Computed values

We ran HSE06 on NaAg23S8F8 (space group P1, #1) and found that its theoretical bandgap is 1.4 eV.
When Lu12MnTa3O28 (space group C2) is calculated with r²SCAN, the theoretical bandgap is 0.2 eV.
We ran DD-RSH-CAM with spin-orbit coupling on SrGa2As2 (space group P2/m) and found that its theoretical bandgap is 0.9 eV.
When CuGaSnS4 (space group I-4, #82) is calculated with HSE06, the theoretical bandgap is 2.1 eV.
When In2O3 (cubic bixbyite, Ia-3) is measured, the band gap is 2.9 eV (indirect). When bixbyite In2O3 (space group Ia-3) (no spin) is calculated with r²SCAN, the theoretical bandgap is 1.7 eV.
When Al0.5In0.5N (alloy, wurtzite, P63mc) is measured, the optical gap is 2.56 eV (film, sputtered on sapphire, degenerate n-type 10^20-10^21 cm-3, Burstein-Moss shifted). When InAlN2 (space group Pna21) is calculated with HSE06, the theoretical bandgap is 2.8 eV.
Measurements on Ag2Se (P212121) find a band gap of 0.2 eV (polycrystal). When Ag2Se (silver selenide) (space group Pnma, #62) is calculated with HSE06, the theoretical bandgap is 0.2 eV.
We ran DD-r2SCANH with spin-orbit coupling on SiC6As2H18Cl4 (space group P2_1/c, #14) and found that its theoretical bandgap is 6.9 eV.
We ran HSE06 on BaCu2O2 (space group I41/amd) and found that its theoretical bandgap is 2.6 eV.
We ran HSEsol on BaCuSe2 (space group P4/nmm) and found that its theoretical bandgap is 0.0 eV.
We ran HSE06 on BaGdAgTe3 (space group Cmcm, #63) and found that its theoretical bandgap is 1.4 eV.
We ran r²SCAN on Cu2CoO5 (space group C2/c) and found that its theoretical bandgap is 0.4 eV.
We ran HSE06 on Cs2Gd2Sb2Se9 (space group C2/m, #12) and found that its theoretical bandgap is 1.6 eV.
We ran HSE06 on RbAlI3 (space group P2_1/c, #14) and found that its theoretical bandgap is 3.9 eV.
We ran r2SCAN+rVV10 on Bi5Zr2O12 (space group C2/m) and found that its theoretical bandgap is 0.0 eV.
We ran r2SCAN+rVV10 on CuIn2Ga2Sb2PTe2 (space group I-4m2, #119) and found that its theoretical bandgap is 0.1 eV.